DFT results

1. monoclinic BaPdAs2O7 (C2/m, monoclinic): r2SCAN+rVV10 net magnetization 0.00 μ_B/atom
2. cubic Lu3ScO6 (Ia-3, cubic): r²SCAN net magnetization 0.00 μ_B/atom
3. triclinic BaGa2SiS6 (P1, triclinic): r²SCAN electronic dielectric permittivity ε_el (r2SCAN meta-GGA) 5.04
4. GdAgTi2O6 (Pmc21): HSE06, on the structure from r2SCAN, of the electrons alone, at long wavelengths HSE06-calculated refractive-index anisotropy Δn 0.091, n (HSE06) 2.322
5. monoclinic CoTiNb2O8 (C2, monoclinic): r2SCAN+U maximum magnetic moment on an individual atom 2.60 μ_B, magnetic polarization J 0.00 T, E(lowest non-FM order) − E(FM) -4 meV per magnetic atom
6. Pd19Pt2Au6O30 (Cmmm), (100) surface: r²SCAN work function φ 5.54 eV
7. rhombohedral Ni3MnO6 (R3, rhombohedral): r2SCAN+U net magnetization 0.10 μ_B/atom
8. KNa2PO4 (Pna21): HSE06 calculated E_g (direct) 6.21 eV
9. Tl2GaTi(AsO4)3 (P213): r²SCAN largest eigenvalue of κ_lat (r2SCAN, phonon BTE, T = 300 K) 1.15 W/m·K
10. MnTe2O5 (P42/nbc): r2SCAN+U net magnetization 0.00 μ_B/atom
11. MnFeAs2 (C2/m): r²SCAN atomic volume 16.2 Å^3/atom
12. tetragonal ordered Ge0.5Si0.5S2 (I-4, tetragonal): r²SCAN electronic dielectric permittivity ε_el (r2SCAN meta-GGA) 5.15
13. Bi4Si3O12 (I-43d): HSE06 calculated band gap E_g 5.33 eV; vs experimental value: optical gap 4.35 eV (single crystal, transmission cut-off wavelength)
14. orthorhombic TaTcSi (Pnma, orthorhombic): Eliashberg theory (on r2SCAN's linear response, with PBEsol's spin-orbit correction) electronic heat capacity coefficient calculated with r2SCAN, after any correction for spin-orbit interaction 5.32 mJ/(mol K²), anisotropic Eliashberg T_c (r2SCAN, with any spin-orbit correction) 2.9 K, λ_e-ph 0.66, isotropic Eliashberg T_c 2.9 K, superconducting gap variation across the Fermi surface (r2SCAN, SOC-corrected where applicable) 36 %, defect-free London length λ_L calculated with r2SCAN, including the spin-orbit correction if any 110 nm
15. monoclinic SrAcGaTiO6 (P21/m, monoclinic), (111) surface: r²SCAN surface energy 1.25 J m-2
16. FeSi-type RuSi: strained cells' stresses (r2SCAN) longitudinal elastic modulus (AMSET input) 374 GPa
17. orthorhombic K2Ba5Sb3As (Cmcm, orthorhombic): an independent-particle absorption spectrum (r2SCAN, shifted to HSE06's gap) calculated optical absorption edge minus bandgap 0.18 eV
18. δ-AuSn, (10-10) surface: r²SCAN surface energy 0.63 J m-2
19. orthorhombic ZnGa2SnN4 (Pmn21, orthorhombic), temperature: 300: r²SCAN κ_L along c at room temperature (r2SCAN-BTE) 70.23 W/m·K
20. monoclinic YMgSi2O5N (C2, monoclinic): r²SCAN net magnetization 0.00 μ_B/atom
21. hexagonal YAl3N4 (P63mc, hexagonal): r²SCAN atomic volume 12.1 Å^3/atom
22. ZnAl2S4 (Fd-3m): HSE06 calculated E_g (direct) 3.47 eV
23. monoclinic NiPtO3 (C2/m, monoclinic): Boltzmann equation in r2SCAN+U relative contribution of phonon coherences to the lattice thermal conductivity at room temperature (BTE, r2SCAN+U) 1.56 %, r2SCAN+U BTE mode-averaged phonon linewidth normalized by frequency at room temperature 1.32 %
24. Mg2Ni9Ge8 (P-31m): r²SCAN mass density 7.59 g/cm^3, cohesive energy E_c 4.28 eV/atom, density of states at the Fermi level 0.282 per eV per atom
25. orthorhombic Sb2TeSe2 (Pnma, orthorhombic): HSE06 calculated band gap E_g 1.00 eV
26. Pd5CuHg3 (I4mm), spin-orbit: if heavy: the Boltzmann equation for a metal (on r2SCAN's electron-phonon coupling, with PBEsol's spin-orbit correction) phonon-limited electrical resistivity at room temperature (r2SCAN, including any spin-orbit correction) 3.90 μΩ cm, lowest principal value of ρ_e-ph at room temperature from r2SCAN with any correction for spin-orbit interaction 3.86 μΩ cm, resistivity along the most resistive direction divided by that along the least resistive (r²SCAN, any spin-orbit correction included) 1.02, r2SCAN electron mean free path at room temperature, including any spin-orbit correction 36.8 nm, τ_Drude(300 K) 38.6 fs, r2SCAN resistivity of a square wire of width 8 nm at room temperature, including any spin-orbit correction 26.1 μΩ cm
27. Ce2CdN2Se2 (P42/nmc), (001) surface: r²SCAN surface energy 0.81 J m-2
28. tetragonal Y3Pd7Au2 (P4/mmm, tetragonal): r2SCAN+rVV10 elastic shear modulus 62 GPa, Young's modulus of elasticity 162 GPa
29. LiGaAlSiSb (R3m), (0001) surface: r²SCAN (remark: may be polar) surface energy 0.85 J m-2
30. cubic Li5Be12Al12 (I-43m, cubic), wavelength: 1240, thickness: 10: r2SCAN, from the optical spectrum plasma frequency of the conduction electrons 3.75 eV
31. monoclinic NaAu3Ga4S8 (P2, monoclinic): r2SCANh, of the electrons alone, at long wavelengths refractive index anisotropy (Δn) 0.251, n 2.398
32. Rb2Te2 (Pbam), gap: HSE06, wavelength: 589, thickness: 500: r2SCAN with spin-orbit coupling, by independent particles and with the shift to HSE06's gap difference in optical absorption threshold between polarizations including spin-orbit interaction 1.53 eV, upper limit of solar power conversion efficiency (PCE) for a 500 nm film with SOC included 22.2 %, IPA optical dielectric constant including spin-orbit interaction 5.30